Calculated properties

Ti3Ru [Cmcm] by PBEsol → volume 15.1 Å³/atom
NiAs-type SnCu, -1% (0001) biaxial strain by r²SCAN+SOC → volume 18.3 Å³/atom; vs measured: unstrained SnCu (P63/mmc): volume = 19.33 Å³/atom (diffraction)
Ir3Ge [I4/mcm] by HSE06 → volume 14.1 Å³/atom
MgIn2Cl4 [C2/m] by r2SCAN → volume 27.6 Å³/atom
Ga5AlN4As2 [P3m1] by r2SCAN → volume 14.5 Å³/atom
ZrFe4Au [F-43m] by MACE-MPA-0 (machine-learned potential) → volume 14.2 Å³/atom
AuPt2Zn [I-4m2] by HSE06 → volume 15.5 Å³/atom
CaCd3 [Pm-3m] by r2SCAN → volume 24.5 Å³/atom
WRu2Ni [P4/mmm], +1% uniaxial strain along [001] by PBEsol → volume 13.2 Å³/atom
Ca2PdSe [R-3m] by r2SCAN → volume 25.8 Å³/atom
InAl3N3As [Pm], 16 GPa by r2SCAN → volume 12.8 Å³/atom
SrCa2In2As4 [C2/m] by PET-OMat-S (machine-learned potential) → volume 29.8 Å³/atom
Li6S2Se [I4/mmm], -1.5% (001) biaxial strain by PET-OMAD-S+D3(BJ) (machine-learned potential) → volume 14.6 Å³/atom
Y3RhZn2 [P4/mmm] by BEEF-vdW → volume 22.2 Å³/atom
MgPdZn [Amm2] by PBEsol → volume 15.1 Å³/atom
D019 Ni3In, +3% (11-20) biaxial strain by N12 → volume 13.0 Å³/atom